Calculated properties

When silicon(IV) sulfide (space group #43) is calculated with DFT (r2SCAN), the maximum acousto-optic figure of merit M$_{2}$ for longitudinal waves is 109.17 10⁻¹⁵ s³/kg and the maximum n⁷p²/(ρv) for Brillouin scattering is 1804.4 10⁻⁹ m² s/kg.

We ran DFT (LDA) on NaMg2Si4As7 (space group P21) and found that its bulk elastic modulus is 59 GPa.

When LiBaN (space group #62) is calculated with r²SCAN+rVV10, the calculated density is 4.81 g/cm³, the energy relative to the most stable decomposition products is 22 meV per atom and the cohesive energy is 3.44 eV atom⁻¹.

Experimentally, In2Se3 (alpha, layered rhombohedral (3R), R3m) has a band gap of 1.4 eV (photoluminescence). When indium sesquiselenide (space group #8) (start: HSE06) is calculated with GW (G0W0 from HSE06), the calculated band gap is 1.50 eV.

We ran r²SCAN+rVV10 on PbTe$_{2}$ (space group #140) and found that its magnetization M is 0.00 μB/atom.

We ran r²SCAN+rVV10 on K$_{2}$TlBi$_{3}$ (space group #164) and found that its E$_{f}$ is -0.29 eV atom⁻¹.

When CdGaSbTe (space group #160) (temperature: 300, bands: hse06, doping: 20) is calculated with Boltzmann transport at a constant relaxation time (r²SCAN's bands fitted to HSE06's, with spin-orbit coupling), the n-type PF_max (300 K, τ = 10 fs) is 0.7 μW/(cm K²), the doping-optimised n-type power factor along the most favourable axis at 300 K for a 10 fs scattering time is 0.9 μW/(cm K²), the ratio of the maximum n-type power factor along the best axis to the worst-axis power factor at the same carrier concentration and 300 K is 2.4, the thermopower at 300 K for hole doping of 10²⁰ cm⁻³ within the constant scattering time approximation is 79 μV K⁻¹, the p-type conductivity mass at 300 K and a doping level of 10²⁰ cm⁻³ is 0.45 mₑ and the Fermi surface complexity factor at 300 K for a hole concentration of 10²⁰ cm⁻³ is 1.5.

When actinium phosphide (space group #225) (temperature: 300) is calculated with r²SCAN+rVV10, the LTC in the direction of easiest heat flow at 300 K from the phonon Boltzmann equation at the r2SCAN level is 12.68 W/mK, the isotopically pure average lattice thermal conductivity at 300 K (r2SCAN, BTE) is 12.68 W/mK, the four-phonon (4ph) share of scattering among the phonons responsible for heat transport at 300 K from the Peierls–Boltzmann equation in r2SCAN is 11.0 %, the r2SCAN BTE mean free path Λ$_{50}$ at 50% thermal conductivity accumulation at 300 K is 126.9 nm, the κ$_{lat}$ along the a axis at 300 K from the phonon Boltzmann equation in r2SCAN is 12.68 W/mK and the κ$_{lat}$,b (300 K, BTE, r2SCAN) is 12.68 W/mK.

In experiments on CaMnO3 (Pnma), the thermal conductivity is 4.15 W/(m K) (295 K) and the thermal conductivity is 3.5 W/(m K) (orthorhombic perovskite, undoped, approximate). When perovskite calcium manganese oxide (space group #62) is calculated with r²SCAN+U (remark: without scattering by spins), the κ$_{L}$ along a at 300 K (BTE, r2SCAN+U) is 8.97 W/mK, the lattice contribution to the thermal conductivity along b at 300 K (Peierls–Boltzmann equation, r2SCAN with a Hubbard U correction) is 8.88 W/mK, the lattice thermal conductivity along the c axis at 300 K (BTE, r2SCAN+U) is 8.45 W/mK, the maximum directional κ$_{L}$ at 300 K from the r2SCAN+U phonon Boltzmann transport equation is 8.97 W/mK and the directionally averaged isotopically pure lattice thermal conductivity κ$_{lat}$ at 300 K from the Boltzmann transport equation with r²SCAN+U is 8.82 W/mK.

When the ordered AlSb$_{0.25}$As$_{0.75}$(230) surface (space group #31) is calculated with r²SCAN+rVV10, the surface energy per unit area is 0.82 J/m2.

We ran DFT (r2SCAN) on BiNb$_{5}$O$_{4}$ (space group #123) and found that its atomic volume is 15.3 A^3/atom.

When Ti3NbC2N2 (space group R-3m) (spin-orbit: if heavy) is calculated with DFT (r2SCAN), the logarithmic average phonon frequency ω$_{log}$ is 34.5 meV, the clean-limit λ$_{L}$ (r2SCAN, SOC-corrected where applicable) is 40 nm, the coherence length ξ of the defect-free superconductor from r2SCAN, with any correction for spin-orbit interaction is 61 nm, the superconducting gap variation across the Fermi surface (r2SCAN, SOC-corrected where applicable) is 37 % and the λ⟨ω²⟩ (r2SCAN, with any SOC correction) is 1285 meV².

When BiNbO4 (space group Pnna) is calculated with r²SCAN with the gap of HSE06, with independent particles, the n$_{max}$ at 450 nm is 2.45.

When MgB (space group #194) (NSP calculation) is calculated with DFT (r2SCAN), the E$_{f}$ is 0.23 eV atom⁻¹.

When ordered Sr$_{0.5}$Ca$_{0.5}$N$_{2}$ (space group #141) is calculated with DFT (r2SCAN), the E$_{f}$ is -0.63 eV atom⁻¹.

We ran DFT (r2SCAN) on MgZrN2 (space group R-3m) and found that its atomic volume is 11.5 A^3/atom.

We ran DFT (r2SCAN) on the ZrSnTe$_{3}$(102) surface (space group #62) and found that its surface energy per unit area is 0.09 J/m2.

In experiments on GdFeO3 (Pnma), the volume is 11.50 Å³/atom (diffraction). When gadolinium ferrite (space group #62) is calculated with DFT (r2SCAN), the atomic volume is 11.5 A^3/atom.

When the (01-15) surface of Li2InAl (space group R-3m) is calculated with DFT (r2SCAN), the surface energy per unit area is 0.65 J/m2.

When CsYTe$_{2}$ (space group #166) (temperature: 900, bands: hse06, carriers: holes, doping: 19) is calculated with strained cells' levels (r²SCAN, without spin-orbit coupling), the valence-band deformation potential is 2.7 eV.

We ran DFT (r2SCAN) on Ba$_{5}$Nb$_{3}$O$_{11}$ (space group #123) (remark: the magnetic order is undecided) and found that its magnetization M is 0.01 μB/atom.

As measured, ReI3 (phase not stated) has a formation enthalpy of -10 kJ/mol (single crystal, 298 K). We ran DFT (r2SCAN) on trirhenium nonaiodide (space group #166) and found that its E$_{f}$ is -0.10 eV atom⁻¹.

We ran DFT (r2SCAN) on ordered BaZr$_{0.5}$Ti$_{0.5}$O$_{3}$ (space group #225) and found that its calculated density is 6.16 g/cm³ and its cohesive energy is 6.65 eV atom⁻¹.

We ran r²SCAN+U on V$_{2}$Mo$_{2}$O$_{11}$ (space group #31) and found that its E$_{f}$ is -2.06 eV atom⁻¹.